Computed values

With PBEsol, we obtain for rhombohedral Al5PAs4(11-20) surface (R3m) (8.0 Å film) a valence band maximum below the vacuum level of 5.46 eV.

Calculations on rhombohedral NbTa3Li4O12 (R3) with PBE yield a computed band gap of 3.63 eV. Measurements on LiNb0.25Ta0.75O3 (alloy, R3c) find a band gap of 4.18 eV (diffuse reflectance).